Calculations on scandium platinum germanide (Sc4Pt3Ge) (space group Pmm2, no. 25) with r2SCAN yield a volume per atom of 18.8 A^3/atom.
With r2SCAN, we obtain for hafnium antimonide (Hf3Sb) (space group I-4, no. 82) a volume per atom of 22.2 A^3/atom.
Calculations on cesium lithium cadmium fluoride (Cs2LiCdF6) (space group Fm-3m, no. 225) with PBEsol yield a volume per atom of 16.1 A^3/atom.
With r2SCAN, we obtain for Sc4Mn4SiGe3 (space group Pm, no. 6) (remark: not the ground state) a volume per atom of 17.4 A^3/atom.
Calculations on In2GaAlP2As2 (space group C2) with r2SCAN yield a volume per atom of 24.1 A^3/atom.
Calculations on the Mo-Pb compound Mo3Pb (space group Pm-3n, no. 223) with MACE-MPA-0 (machine-learned potential) yield a volume per atom of 17.1 A^3/atom.
Calculations on CsKCd2SbAs (space group P1, no. 1) with HSE06 yield a volume per atom of 33.2 A^3/atom.
With r2SCAN, we obtain for manganese chromium iron silicide (Mn3Cr3Fe5Si5) (space group R3m, no. 160) (remark: doubtful) a volume per atom of 11.4 A^3/atom.
Calculations on copper indium diselenide (CuInSe2) (space group I-42m, no. 121) with PET-MAD-S 1.6 (machine-learned potential) yield a volume per atom of 26.4 A^3/atom. When CuInSe2 (I-42d) is measured, the volume is 24.29 Å³/atom (diffraction).
With PET-OMat-S (machine-learned potential), we obtain for RhBi2 (space group P-1) a volume per atom of 27.0 A^3/atom. In the lab, RhBi2 (P21/c) shows a volume of 24.14 Å³/atom (diffraction).
With r2SCAN, we obtain for the Ta-Ti-Nb-Mo compound Ta2TiNb3Mo10 (space group Amm2, no. 38) a volume per atom of 16.3 A^3/atom.
Calculations on the Mo-Cu-Ru-Ni compound MoCu2Ru2Ni3 (space group Pmm2, no. 25) with r²SCAN+rVV10 yield a volume per atom of 12.2 A^3/atom.
With r2SCAN, we obtain for Li2CdSiTeSe3 (space group Cm, no. 8) a volume per atom of 25.4 A^3/atom.
Calculations on niobium vanadium oxide (NbV3O8) (space group C2/m, no. 12) with r2SCAN yield a volume per atom of 12.5 A^3/atom.
Calculations on Ru2Ni3AlSi4 (space group Cmmm) with MACE-MPA-0 (machine-learned potential) yield a volume per atom of 11.9 A^3/atom.
With r²SCAN+SOC, we obtain for cesium thallium telluride (CsTlTe) (space group P3m1, no. 156) a volume per atom of 45.8 A^3/atom.
Calculations on vanadium iridium selenide (VIr2Se6) (space group C2/m, no. 12) with r2SCAN yield a volume per atom of 19.7 A^3/atom.
Calculations on Zr3PdPtNiAl3 (space group P-6, no. 174) with PBEsol yield a volume per atom of 16.8 A^3/atom.
Calculations on Sc7BiO4S8 (space group I4mm, no. 107) with rev-vdW-DF2 yield a volume per atom of 17.7 A^3/atom.
Calculations on PbTaNbV2O11 (space group R3m, no. 160) with PBEsol yield a volume per atom of 15.1 A^3/atom.
With r²SCAN+D3(BJ), we obtain for Sn2Ge2S3Se5 (space group Pm, no. 6) a volume per atom of 23.6 A^3/atom.
Calculations on CoAg3Cu2 (space group C2/m) with PBEsol yield a volume per atom of 13.9 A^3/atom.
With r2SCAN, we obtain for the Ru-Cu-Al compound Ru2CuAl3 (space group Cmmm, no. 65) a volume per atom of 13.1 A^3/atom.
With PBEsol, we obtain for Gd2Co7-type La2Ni7 a volume per atom of 14.3 A^3/atom. Measurements on La2Ni7 (P63/mmc) find a volume of 15.12 Å³/atom (diffraction).
Calculations on the Hf-Mo-Ru compound Hf2MoRu (space group P4/mmm, no. 123) with PBEsol yield a volume per atom of 17.1 A^3/atom.
Calculations on indium zinc nitride (In2ZnN) (space group Cmcm, no. 63) with r2SCAN yield a volume per atom of 16.9 A^3/atom.
Calculations on Pb2MgN6Ge6O6 (space group R-3, no. 148) with PBEsol yield a volume per atom of 15.7 A^3/atom.
With PET-OMat-S (machine-learned potential), we obtain for AgCu4Al2 (space group I4/mmm) a volume per atom of 13.4 A^3/atom.
Calculations on Au2ZnGeS4 (space group Pmn21, no. 31) with PBEsol yield a volume per atom of 20.8 A^3/atom.
Calculations on the Ag-Ni-In compound AgNi3In (space group C2/m, no. 12) with PBEsol yield a volume per atom of 13.6 A^3/atom.
Calculations on neptunium nitride (NpN) (space group Fm-3m, no. 225) with PBEsol yield a volume per atom of 13.8 A^3/atom.
Calculations on CaBiO2I (space group Cmcm) with SevenNet-l3i5 (machine-learned potential) yield a volume per atom of 22.3 A^3/atom.